Computed values

## NiTeO4 (space group Pnc2)
r2SCAN+U results
net magnetization: 0.00 Bohr magnetons per atom

## Cd2As3I (space group C2/c)
DFT (PBE) results
volume: 28.0 Å³ per atom
observed: volume 26.35 Å³/atom (diffraction)

## inverse trirutile Mn2TeO6 (space group P42/mnm)
r2SCAN+U results
ρ_calc: 5.61 g/cm³
observed: density 5.69 g/cm³ (trirutile, powder, 293 K, pycnometry)

## Bi2HgTe3 (space group P-3m1)
r2SCAN+rVV10 results
compression modulus: 30 GPa

## BaAgAuTe2 (space group Pnma)
r2SCAN+rVV10 results
compression modulus: 44 GPa

## KAl(CO3)2 (space group R-3)
DFT (r2SCAN) results
ρ_calc: 2.71 g/cm³
decomposition energy ΔEd (compound minus competing phases): -78 meV/atom
cohesive energy per atom: 5.76 eV atom⁻¹

## ScNi3Zn2O8 (space group R-3m)
DFT (r2SCAN) results
theoretical E_gap: 0.00 eV

## MnHfB2O6 (space group C2)
r2SCAN+U results
E_f: -2.90 eV atom⁻¹

## Bi2AuPr (space group P4/nmm)
r2SCAN+rVV10 results
remark: 4f moments left out
net magnetization: 0.00 Bohr magnetons per atom

## Ta2TiC2 (space group R-3m)
r2SCAN+rVV10 results
E_f: -0.88 eV atom⁻¹

## nickel orthosilicate spinel
r2SCAN+U results
net magnetization: 0.00 Bohr magnetons per atom

## lithium orthoborate (space group P2/c)
r2SCAN+rVV10 results
E_f: -2.40 eV atom⁻¹

## NaLaZn2Sn2 (space group P63/mmc)
DFT (r2SCAN) results
E_f: -0.45 eV atom⁻¹

## ReCr4B5 (space group Cmcm)
DFT (PBE) results
ρ_calc: 8.53 g/cm³
decomposition energy ΔEd (compound minus competing phases): 45 meV/atom
cohesive energy per atom: 6.01 eV atom⁻¹
electronic density of states at the Fermi level N(EF): 0.66 per eV per atom

## Cs2Tl5Br7 (space group R-3m)
DFT (r2SCAN) results
ε_elec from r2SCAN: 4.57

## FePtSn2 (space group P-3m1)
DFT (PBE) results
net magnetization: 0.00 Bohr magnetons per atom